Calculated properties

1. LiTl2GaF6 in P-3m1, Ga_Tl^×, 30-atom cell: r²SCAN-L theoretical max. energy gap near EF 4.193 eV, theoretical energy separation between the highest filled and lowest empty states 4.193 eV
2. AlB3N4 in R3m, (11-20) surface plane, 6.7 Å film: HSE12 theoretical smallest valence-to-conduction band gap at the same k-point 3.904 eV
3. Co2Hf3Ge4 in C2/m, (0 1 0) surface plane, 4.0 Å film: DFT (r2SCAN) E_surf 1.6 J/m²
4. HfTiSe2Te2 in P-3m1, V_Te^×, 54-atom cell: MS1 average DOS within approximately ±0.4 eV of the Fermi level 0.478 states/eV per atom
5. NbAuAl in P-6m2, Ge_Al, 1 in 12: DFT (r2SCAN) cell length a 4.394 Å, length of lattice vector c 3.023 Å, mean dopant-site bond length (CN = 3) 2.583 Å, relative variation of the volume per atom -0.102 %
6. Ti6C2N in P42/mnm, (100) surface, 9.9 Å film: MS-PBEl (remark: doubtful: it includes the strain energy of another functional's geometry) E_surf 2.8 J/m²
7. Rb2Cu2TiS4 in P42/mcm, P_S, 6.25% P: DFT (r2SCAN) cell length a 5.607 Å, length of lattice vector c 13.26 Å, mean dopant-site bond length (CN = 3) 2.294 Å, relative variation of the volume per atom 0.311 %
8. Sc2InF7 in Cmmm: DFT-PBEsol cell volume per atom 14 Å³ per atom
9. NbWS2Se2 in P3m1, As_Se (site 3 of 4), 1 in 16: HSEsol (remark: doubtful: the cells may differ in a second way, such as a distortion that only some of them made, so their differences needn't come from the stated change) average DOS within approximately ±0.4 eV of the Fermi level 0.297 states/eV per atom
10. HgZn5SeTe5 in Cm: evGW0@r²SCAN theoretical max. energy gap near EF 1.558 eV, theoretical energy separation between the highest filled and lowest empty states 1.558 eV
11. LaRhGa, (10-10) film, about 12 Å thick (on the ordered crystal's own axes), with Y for the outermost La: DFT (r2SCAN) average DOS within approximately ±0.2 eV of the Fermi level 0.697 states/eV per atom
12. chromium nitride in P63/mmc, (11-20) surface plane, 6.6 Å film: DFT (LDA) (remark: doubtful) WF 4.6 eV
13. Mg2CdSc6In3 in C2/m: DFT (r2SCAN) formation enthalpy -0.4 eV atom⁻¹
14. CrRu3 in Imm2, (100) surface, 8.0 Å film: DFT-PBEsol average DOS within approximately ±0.2 eV of the Fermi level 1.222 states/eV per atom
15. Mg2PdSn2 in I41/amd, (0 0 1) surface plane, 14.7 Å film: DFT (r2SCAN) E_surf 0.8 J/m²
16. Rh2NiAl3 in P4/mmm, (1 1 0) surface plane, 8.4 Å film: DFT-PBEsol average DOS within approximately ±0.2 eV of the Fermi level 0.427 states/eV per atom
17. V4AuC2S in P-6m2, (11-20) surface, 7.5 Å film: HISS (remark: doubtful: it includes the strain energy of another functional's geometry) E_surf 2.2 J/m²
18. FePt2Zn in P4/mmm, (1 1 0) surface plane, 9.8 Å film: DFT-PBEsol average DOS within approximately ±0.2 eV of the Fermi level 0.680 states/eV per atom, spin polarization P close to the Fermi level -44.90 %, highest spin magnetic moment among all atomic sites 3.138 μ_B
19. ruthenium dinitride in Pnnm, Br_N, 1 in 16: DFT (r2SCAN) ΔE_sub 2.7 eV
20. RuBC in Amm2: MACE-MPA-0 (machine-learned potential) cell volume per atom 9 Å³ per atom
21. Mg2PtSn in P4/mmm, Cu_Pt, 1 in 8: revTPSS (remark: doubtful: it includes the strain energy of another functional's geometry) ΔE_sub 1.5 eV
22. V2MoMn in F-43m, (1 1 0) surface plane, 8.3 Å film: DFT-PBEsol E_surf 3.1 J/m²
23. Ta2VC2 in R-3m, (11-20) surface plane, 4.6 Å film: HISS+SOC WF 3.6 eV
24. Zr2PtGe2 in P4/mbm, (1 0 0) surface plane, 6.5 Å film: DFT (r2SCAN) mean nearest-neighbour (NN) spacing 2.648 Å, z_max − z_min of the slab's atomic positions 5.530 Å, shortest interatomic distance d_min 2.497 Å
25. PtPdNi2 in P4/mmm, V_Ni^×, 32-atom cell: DFT-PBEsol average DOS within approximately ±0.4 eV of the Fermi level 1.505 states/eV per atom, spin polarization P close to the Fermi level -42.10 %, highest spin magnetic moment among all atomic sites 0.821 μ_B
26. Nb3TeCl7 in P-3m1, sheet, 2 layers: rVV10 cleaving energy 0.3 J/m²
27. Ca2Pd4Ga3Sn in P-4m2, Sn_Pd^× (site 2 of 3), 30-atom cell, from the pure elements: r²SCAN+SOC (remark: doubtful: it includes the strain energy of another functional's geometry) E_f 1.3 eV
28. In6N5As in Cm, V_N^× (site 2 of 3), 36-atom cell, from the pure elements: r²SCAN+D3(BJ)-ATM+SOC (remark: doubtful: it includes the strain energy of another functional's geometry) E_f 1.3 eV
29. kesterite AgCuZnSnSe4, Bi_Sn, 1 in 4: hybrid DFT (HSE06) theoretical max. energy gap near EF 0.330 eV, theoretical energy separation between the highest filled and lowest empty states 0.000 eV; vs observed: AgCuZnSnSe4 (alloy, I-4): band gap = 1.12 eV (film)
30. TiAl3-type VPd3, Ti_V, 1 in 8: r²SCAN+D3(BJ)-ATM average DOS within approximately ±0.4 eV of the Fermi level 0.827 states/eV per atom, spin polarization P close to the Fermi level 32.30 %, highest spin magnetic moment among all atomic sites 1.507 μ_B
31. Hf2Pt3S7Se3, neutral Se vacancy (site 1 of 3) in a sheet, 30-atom cell, from the pure elements: BEEF-vdW (remark: doubtful: it includes the strain energy of another functional's geometry) E_f 2.4 eV
32. Ca2Au3InAl4 in P-4m2, neutral In-on-Au antisite (5-fold site), 30-atom cell, from the pure elements: DFT (r2SCAN) E_f 1.4 eV